According to HSE06, Ba2La2O5 (space group #12) has a lowest optical phonon frequency at Γ (imaginary shown as negative) of 67.61 cm^-1.

At the PBEsol level, LaIrSiC (space group P4/nmm) shows a formation energy per atom of -0.63 eV per atom.

At the PET-OMAD-S (machine-learned potential) level, TiInSi (space group Cmcm) shows a Voigt–Reuss–Hill shear modulus of 53.61 GPa, a modulus of elasticity (Hill average) of 137.9 GPa, a Hill-averaged Poisson ratio of 0.286, a v_L (polycrystal) of 5.375 km/s, a v_t (polycrystal) of 2.942 km/s and a Debye temperature derived from elastic moduli of 379.5 K.

According to LDA, NaNCO (space group #160) has a formation energy per atom of -1.06 eV per atom. Measurements on NaNCO (R3m) find a formation enthalpy of -405 kJ/mol (298.15 K, critically evaluated thermochemical data).

According to PBEsol, TiPtPdZn (space group #119) has a Debye temperature derived from elastic moduli of 336.8 K.

According to PBEsol, Mg7Ga (space group #225) has a formation energy per atom of -0.02 eV per atom.

At the HSE06 level, NbMn (space group #221) (remark: without LO-TO splitting) shows a highest Γ-point phonon frequency of 252 cm^-1.

At the r2SCAN level, Sb2GeO5 (space group #36) shows an effective mass of electrons of 0.80 mₑ.

At the BEEF-vdW level, ScMoSnN (space group P-6m2) shows a formation energy per atom of -0.65 eV per atom.

At the MS-B86bl level, LaNi3Cu2 (space group P6/mmm) shows an average DOS within approximately ±0.2 eV of the Fermi level of 0.597 states/eV per atom.

At the r2SCAN level, Pb3SnS3Se (space group #160) shows a volume of 26.8 Å^3/atom.

According to PBEsol, Sb2O2Se (space group #139) (remark: without LO-TO splitting) has a highest Γ-point phonon frequency of 423 cm^-1.

At the LDA+U level, VClBr3 (space group #31) (3 GPa) shows a calculated band gap of 0.83 eV.

According to PBEsol, Cd5ZnSe2Te4 (space group #156) has a bulk elastic modulus of 45 GPa.

At the LC-ωPBE level, Ca2InIO6 (space group #146) shows a stiffness matrix element C33 of 110.5 GPa, a stiffness matrix element C44 of 31.24 GPa, a Hill-averaged Poisson ratio of 0.318, a v_L (polycrystal) of 5.189 km/s, a v_t (polycrystal) of 2.681 km/s and a Debye temperature derived from elastic moduli of 359.5 K.

At the HSE06 level, Ga3Al2AsSb4 (space group #44) shows a maximum first-shell As–neighbour separation r_max of 2.539 Å.

According to HSE06+D3, LaFClI (space group #160) ((0001) plane strained biaxially by -1.5%) has a calculated band gap of 4.06 eV.

At the HSE06 level, NaKS (space group #216) shows a calculated E_g^dir of 3.315 eV.

At the HSE06 level, TaNb2Cr2Mo (space group #65) ((010) plane strained biaxially by +2.4%) (remark: without LO-TO splitting) shows a highest Γ-point phonon frequency of 250 cm^-1.

At the PBEsol level, ScV3Ru4 (space group #123) (remark: without LO-TO splitting) shows a highest Γ-point phonon frequency of 321 cm^-1.

At the PBEsol level, In2Al5P7 (space group #160) shows a volume of 21.8 Å^3/atom.

At the SCAN level, VSe (space group #194) (remark: not the ground state) shows a magnetization M of 1.50 μB/atom.

At the HSE06 level, AgCoP (space group #216) shows a calculated band gap of 0.00 eV.

According to r2SCAN, ZrAgSn (space group P63mc) has a (ρλ)_c of 13.04 10⁻¹⁶ Ω m².